Calculated properties

PET-OMat-S (machine-learned potential) gives Hf$_4$CoAl [I422] (remark: without LO-TO splitting) a top optical phonon of 341 cm⁻¹.
PET-OMat-S (machine-learned potential) predicts that LaCo$_2$Sn$_2$B [P4/mmm] (same cell size and shape as LaCo$_2$Ga$_2$B) (remark: without LO-TO splitting) has a top optical phonon of 514 cm⁻¹.
GGA-PBEsol gives CaZn2GaAl [I-4m2] (remark: without LO-TO splitting) a top optical phonon of 246 cm⁻¹.
GGA-PBEsol gives MgAs$_2$O$_6$ [P$\bar{3}$1m] (under uniaxial strain of -2.4% in the [11$\bar{2}$0] direction) (remark: without LO-TO splitting) a top optical phonon of 739 cm⁻¹.
HISS predicts that HfAg$_3$S$_4$ [P$\bar{4}$3m] (remark: without LO-TO splitting) has a top optical phonon of 388 cm⁻¹.
r²SCAN predicts that Ti4Ta4SiGe3 [Amm2] (on the lattice of Zr4Ta4SiGe3) (remark: without LO-TO splitting) has a top optical phonon of 303 cm⁻¹.
r²SCAN predicts that ordered Sn$_{0.75}$Si$_{0.25}$O$_2$ [P$\bar{4}$m2] (at 2.5 gigapascals) (remark: without LO-TO splitting) has a top optical phonon of 863 cm⁻¹.
r²SCAN gives Pb$_4$ZnS$_4$Se [R3m] (remark: without LO-TO splitting) a top optical phonon of 246 cm⁻¹.
GGA-PBEsol gives GaNbO$_4$ [C2/m] ((001) biaxial strain, ε = +0.75%) (remark: without LO-TO splitting) a top optical phonon of 903 cm⁻¹.
PET-OMat-S (machine-learned potential) predicts that Li$_4$CuAsBrCl [Imm2] (remark: without LO-TO splitting) has a top optical phonon of 427 cm⁻¹.
vdW-DF2 predicts that K$_2$SeCl$_4$ [I4/mmm] (remark: without LO-TO splitting) has a top optical phonon of 232 cm⁻¹.
PET-OMAD-S (machine-learned potential) gives Pt3Al [Pm-3m] (-3.6% biaxial strain in the (001) plane) (remark: without LO-TO splitting) a top optical phonon of 250 cm⁻¹.
GGA-PBEsol predicts that ordered In$_{0.4}$Al$_{0.6}$Sb [R3m] (remark: without LO-TO splitting) has a top optical phonon of 318 cm⁻¹.
GGA-PBEsol gives MoRh [P$\bar{6}$m2] (remark: without LO-TO splitting) a top optical phonon of 209 cm⁻¹.
GGA-PBEsol predicts that ScAgCuZn [F$\bar{4}$3m] (remark: without LO-TO splitting) has a top optical phonon of 242 cm⁻¹.
r2SCAN+D3(BJ) predicts that LiAlTe$_2$O$_8$ [C2/m] (remark: without LO-TO splitting) has a top optical phonon of 873 cm⁻¹.
HSE predicts that NbIrAgAl [F$\bar{4}$3m] (remark: without LO-TO splitting) has a top optical phonon of 258 cm⁻¹.
r²SCAN gives Hf$_2$ZrS$_6$ [Cm] (under uniaxial strain of -1% in the [100] direction) (remark: without LO-TO splitting) a top optical phonon of 410 cm⁻¹.
PET-OMAD-S+D3(BJ) (machine-learned potential) gives ZrSSe [P2$_1$/m] (remark: without LO-TO splitting) a top optical phonon of 325 cm⁻¹.
HSE predicts that RhCo5 [P4/mmm] (remark: without LO-TO splitting) has a top optical phonon of 299 cm⁻¹.
SevenNet-l3i5 (machine-learned potential) gives Ga$_4$Al$_3$P$_3$Sb$_4$ [R3m] (remark: without LO-TO splitting) a top optical phonon of 391 cm⁻¹.
SevenNet-l3i5 (machine-learned potential) predicts that ScTiZr$_6$Cu$_4$ [I4mm] ((001) biaxial strain, ε = +1.2%) (remark: without LO-TO splitting) has a top optical phonon of 204 cm⁻¹.
PET-OMAD-S+D3(BJ) (machine-learned potential) predicts that TiAs$_2$S$_6$ [R3] (+1.5% biaxial strain parallel to (0001), zero out-of-plane strain) (remark: without LO-TO splitting) has a top optical phonon of 404 cm⁻¹.
PET-OMat-S (machine-learned potential) predicts that PbZnO$_2$ [Pnma] (at 8 gigapascals) (remark: without LO-TO splitting) has a top optical phonon of 519 cm⁻¹.
GGA-PBEsol predicts that Pt3Au2 [R-3m] (+1.5% shear strain between [11-20] and [0001]) (remark: without LO-TO splitting) has a top optical phonon of 175 cm⁻¹.
r²SCAN predicts that MgYZnGa [F$\bar{4}$3m] (same cell size and shape as MgYAuGa) (remark: without LO-TO splitting) has a top optical phonon of 208 cm⁻¹.
PET-OMat-S (machine-learned potential) predicts that Ti4Fe [I4/m] (remark: without LO-TO splitting) has a top optical phonon of 276 cm⁻¹.
GGA-PBEsol predicts that tetragonal zircon BiVO4 [I41/amd] (-0.8% uniaxial strain along [100]) (remark: without LO-TO splitting) has a top optical phonon of 865 cm⁻¹. In experiments on unstrained BiVO4 (I41/amd), the highest zone-centre phonon is 858 cm⁻¹ (Raman).
GGA-PBEsol gives MoAu3 [R-3m] (on the lattice of MoPd3) (remark: without LO-TO splitting) a top optical phonon of 261 cm⁻¹.
PET-OMat-S (machine-learned potential) predicts that Zr$_8$MgAl [P4/m] (remark: without LO-TO splitting) has a top optical phonon of 264 cm⁻¹.
HSE predicts that Hf2WIn [P4/mmm] (remark: without LO-TO splitting) has a top optical phonon of 176 cm⁻¹.
GGA-PBEsol predicts that stishovite (SiO2) [P42/mnm] (remark: without LO-TO splitting) has a top optical phonon of 926 cm⁻¹. As measured, it has a highest zone-centre phonon of 967 cm⁻¹ (rutile (stishovite), Raman scattering).